PBE gives Pb2CdAs2 [Cmc21, No. 36] a shear sound speed (polycrystalline) of 1.276 km/s and a θD from elastic constants of 139.6 K.
PBE predicts that the (11-20) surface of PbHCl [P63/mmc] (5.9 Å film) has an ionization potential (IP) of 4.11 eV.
r²SCAN gives MgZn2Se3 [P3m1, No. 156] a calculated largest eigenvalue gap in the neighborhood of the Fermi level of 2.107 eV and a calculated energy of the lowest unoccupied state relative to the highest occupied state of 2.107 eV.
PBEsol predicts that the (001) facet of LuNbO4 [P2/c, No. 13] (10.4 Å thick) has an ionization potential (IP) of 7.29 eV.
LDA gives In2Al2N3As [Cm] a calculated band gap of 0.00 eV.
r2SCAN+D3(BJ) predicts that TaMoSe4 [Cm, No. 8] has a mean spacing of neighbouring layers of 6.369 angstrom.
PBE predicts that HfZrSn2Si4O16 [P-4m2, No. 115] has a hole effective mass (harmonic mean over directions) of 2.381 m_e and an alloy formation enthalpy from the I-4m2 parent compounds HfSnSi2O8 and ZrSnSi2O8 of 0.176 meV/atom.
revPBE+D3 gives Cd2Hg2ZnS5 [Imm2, No. 44] a calculated lowest direct bandgap of 0.808 eV.
PBE+D3(BJ) predicts that a sheet of Pt3S2Se4 [C2/m] (1 layer) has an ionization potential (IP) of 5.80 eV.
PBE predicts that Bi at the Si position (site 2 of 2) in SnSi2Ge3 [P3m1, No. 156] (on 1 of 8 sublattice sites) has an a of 4.164 angstrom, a lattice constant c of 10.16 angstrom, an average distance from the impurity site to the 4 nearest atoms of 2.782 angstrom and a change in cell volume per atom of 3.945 %.
r²SCAN gives Al substituting for Cd (site 7 of 8) in Cd8S5Se3 [P3m1] (4.17% Al) an a of 4.222 angstrom, a lattice constant c of 27.56 angstrom, an average distance from the impurity site to the 4 nearest atoms of 2.422 angstrom and a change in cell volume per atom of -0.215 %.
PBE+D3(BJ) gives ordered Sr0.5Ca0.5F2 [P4/mmm, No. 123] a Voigt–Reuss–Hill shear modulus of 34.33 GPa, a Young's modulus (Voigt–Reuss–Hill average) of 89.01 GPa, an elastic constant C11 of 118.2 GPa, an elastic constant C12 of 55.76 GPa, an elastic constant C13 of 42.25 GPa and an elastic constant C33 of 138.8 GPa.
r2SCAN+rVV10 predicts that a neutral vacant N site (next to 1 Ge and 2 Si) in ordered Ge0.5Si2.5N4 [I-4, No. 82] (periodic cell with 28 atoms) has a total magnetization of the cell of 1 Bohr magnetons and a largest on-site spin moment of 0.176 Bohr magnetons.
PBE+D3(BJ) predicts that the (100) facet of Li2CaGeO4 [I-42m, No. 121] (12.8 Å thick) has an ionization potential (IP) of 7.02 eV.
PBE0@PBE predicts that the (010) facet of GeSi2N4 [P21/m, No. 11] (7.4 Å thick) has a calculated lowest direct bandgap of 3.105 eV.
PBEsol predicts that Ba4Pd8P3NSb4 [I4mm, No. 107] (remark: doubtful) has an electronic DOS in a window of about ±0.4 eV centered on the Fermi energy of 0.429 states/eV per atom.
LDA predicts that a neutral In vacancy in InAl2As3 [P3m1] (24-atom cell) has a mean outward displacement of first-shell atoms from the defect site of -0.377 angstrom and a displacement d_max of the most displaced host atom of 0.428 angstrom.
SevenNet-0 (machine-learned potential) gives ordered In0.5Ga0.5Sb [P3m1, No. 156] an atomic volume of 33.3 Å³ per atom.
LDA predicts that a sheet of GeP [C2/m] (1 layer) has an ionization potential (IP) of 5.79 eV.
PBE predicts that a neutral vacant Nb site in NbO [Pm-3m, No. 221] (periodic cell with 24 atoms) (remark: doubtful: the average over energy may be far from the value at the Fermi level itself, and can even change the other way) has an electronic DOS in a window of about ±0.4 eV centered on the Fermi energy of 0.362 states/eV per atom.
r²SCAN predicts that InGa2Al3As4P2 [P1, No. 1] (remark: doubtful: it includes the strain energy of another functional's geometry) has an alloy formation enthalpy from the P1 parent compounds InGa2Al3As6 and InGa2Al3P6 of 9.298 meV/atom.
PBE gives LiMnAsO4 [I-4, No. 82] (remark: doubtful) a hole effective mass (harmonic mean over directions) of 8.751 m_e.
mBJ predicts that K2Na2H4SeS3 [Cm, No. 8] has a calculated band gap of 5.13 eV.
PBE gives Na2SeO4 [Fddd, No. 70] a calculated density of 3.060 g/cm³, a mean nearest-neighbor separation of 1.875 angstrom, an a of 6.200 angstrom, a cell length b of 10.35 angstrom, a lattice constant c of 12.78 angstrom and a mean interatomic distance between selenium and its 4 nearest neighbouring atoms of 1.678 angstrom. Experiment gives it a density of 3.213 g/cm³ (orthorhombic, 290.55 K) and a = 6.099, b = 10.163, c = 12.59 Å (diffraction, on the paper's own axes).